DFT results

With HSEsol, we obtain for Rb2CuSb (space group Cmcm) an atomic volume of 35.2 A^3/atom.

Calculations on Fe2As (space group P-62m) with PBE yield an atomic volume of 12.6 A^3/atom. Experimentally, Fe2As (P4/nmm) has a volume of 13.10 Å³/atom (diffraction).

With r2SCAN+U, we obtain for BaSr₃FeO₅ (space group Cmcm) an atomic volume of 17.3 A^3/atom.

With r2SCAN+U, we obtain for KCoFeO₄ (space group P1) an atomic volume of 14.3 A^3/atom.

Calculations on Na₂SnO₂ (space group P2₁2₁2₁) with r2SCAN yield an atomic volume of 16.3 A^3/atom.

With r2SCAN+rVV10, we obtain for Tl₂Hg₃Se₄ (space group C222) an atomic volume of 28.1 A^3/atom. Measurements on Tl2Hg3Se4 (C2/c) find a volume of 27.26 Å³/atom (293 K, diffraction).

With HSEsol, we obtain for RbSnCl₃ (space group R3c) an atomic volume of 33.1 A^3/atom.

Calculations on NaC₄PO₃ (space group Aem2) with r2SCAN+rVV10 yield an atomic volume of 11.9 A^3/atom.